Simulation summary

DFT-LDA gives KRuO₃ (potassium ruthenium oxide) (R-3) (+4.5% biaxial strain in the (0001) plane, other dimensions held) (remark: doubtful: the average over energy may be far from the value at the Fermi level itself, and can even change the other way) an electronic density of states near the Fermi level (within about 0.2 eV) of 0.554 states/eV per atom. WC gives CoNb₆ intermetallic (I4/mmm) (+1.5% uniaxial strain along [001], other dimensions held) an electronic density of states near the Fermi level (within about 0.2 eV) of 1.115 states/eV per atom. r²SCAN predicts that ZrCu₄Cd intermetallic (F-43m) has an electronic density of states near the Fermi level (within about 0.2 eV) of 0.203 states/eV per atom, an arithmetic mean of the Voigt and Reuss shear moduli of 68.39 GPa, a VRH Young's modulus of 176.8 GPa, a C11 of 215.4 GPa, a C12 of 105.5 GPa and a C44 of 79.18 GPa. HSE gives AlB₂ (aluminum boride) (P6/mmm) (+2% uniaxial strain along [1-100], other dimensions held) an electronic density of states near the Fermi level (within about 0.2 eV) of 0.106 states/eV per atom, a strain energy of 6.241 meV/atom and a stress along the uniaxial loading direction (positive for tension) of 11.96 GPa. r²SCAN+D3(BJ)-ATM+SOC gives phi-AgIn₂ (I4/mcm) an electronic density of states near the Fermi level (within about 0.2 eV) of 0.380 states/eV per atom. GGA-PBEsol gives epsilon-Fe₃N an electronic density of states near the Fermi level (within about 0.2 eV) of 0.861 states/eV per atom, a spin polarisation of the electronic states near the Fermi level of -34.92 %, a largest on-site spin moment of 1.954 μB, a MCA energy (positive for easy-axis anisotropy) of -0.015 meV/atom, a magnetocrystalline anisotropy energy density (positive for an easy axis) of -0.252 MJ/m³ and an orbital contribution to the magnetic moment of the most magnetic element of 0.038 μB. Measurements on Fe3N (P6322) find an ordered moment of 2.2 μB (powder, for Fe, 4.2 K, time-of-flight neutron diffraction). GGA-PBEsol predicts that Fe₂CoPd₃Ni₂ intermetallic (R3m) has an electronic density of states near the Fermi level (within about 0.2 eV) of 1.005 states/eV per atom, a spin polarisation of the electronic states near the Fermi level of -59.63 % and a largest on-site spin moment of 2.826 μB. OFR2 gives ordered Hg₀.₈Zn₀.₂Te (R-3m) an electronic density of states near the Fermi level (within about 0.2 eV) of 0.549 states/eV per atom. SG4 predicts that NiHg₈ intermetallic (I4/mmm) has an electronic density of states near the Fermi level (within about 0.2 eV) of 0.504 states/eV per atom. HSE gives SrNiGa6 (P4/mmm) (on the lattice of CaNiGa6) an electronic density of states near the Fermi level (within about 0.2 eV) of 0.239 states/eV per atom, an arithmetic mean of the Voigt and Reuss shear moduli of 43.90 GPa, a VRH Young's modulus of 112.2 GPa, a C11 of 156.3 GPa, a C12 of 34.05 GPa and a C13 of 55.75 GPa. r²SCAN predicts that Ni₂CuIn₂ intermetallic (P-3m1) (+3% biaxial strain in the (0001) plane) has an electronic density of states near the Fermi level (within about 0.2 eV) of 0.561 states/eV per atom, a strain energy of 17.45 meV/atom and a mean biaxial stress (tension positive) of 5.640 GPa. r²SCAN-L predicts that SrO₄ (strontium oxide) (P2/m) (on the lattice of CaO4) has an electronic density of states near the Fermi level (within about 0.2 eV) of 0.982 states/eV per atom.